Crystal, Space group, Case, lab value, Theory, Remark, Result
CdSnO3, C2/m, "+2% equibiaxial strain in (001), other strain components zero", unstrained CdSnO3 (perovskite): band gap = 3.0 eV, LDA, -, calculated E_gap 0.32 eV
Cd2Zn3Se3Te2, R3m, -, -, PBE+D3, doubtful: so small a gap may close between the k-points, calculated E_gap 0.08 eV
Sr2HfNbO6, I4/m, -, -, LDA, -, V/N 12.9 Å^3/atom
Mg3Cd2O5, I4/mmm, -, -, PBEsol, -, crystallographic density D_x 5.633 g cm⁻³; ⟨d_NN⟩ 2.159 Å; cell parameter a 3.165 Å; lattice parameter c 22.23 Å; mean distance d_avg of the 6 nearest atoms from the Cd site 2.254 Å
cubic antiperovskite Sr3PbO, -, -, volume = 27.32 Å³/atom (diffraction), PBE+D3(BJ), -, V/N 27.9 Å^3/atom
Sn2Se3S, Cm, -, -, r2SCAN+rVV10, -, V/N 25.6 Å^3/atom
HfSn2S5Se, -, "atomically thin sheet, biaxially strained in plane by -0.75%", -, HSE06@PBE, doubtful, electron affinity 5.29 eV
KY3S3TeSe, P-6, -, -, PBEsol, -, crystallographic density D_x 2.867 g cm⁻³; ⟨d_NN⟩ 2.651 Å; cell parameter a 9.750 Å; lattice parameter c 4.282 Å; mean distance d_avg of the 3 nearest atoms from the K site 2.867 Å
BaSrZr2O6, P4/mmm, -, -, PET-OMAD-S+D3(BJ) (machine-learned potential), -, V/N 14.1 Å^3/atom
In2GaAl2N5, R3m, -, -, LDA, -, reciprocal of the direction-averaged inverse hole effective mass 0.475 m₀
CuPt-type InGaP2, -, at 4.5 GPa, -, PBEsol, -, V/N 21.5 Å^3/atom
forsterite (Mg2SiO4), Pnma, at 7.5 GPa, "Mg2SiO4 (forsterite, Pnma) at ambient pressure: band gap = 7.8 eV", HSE06@PBE, -, calculated direct band gap 7.089 eV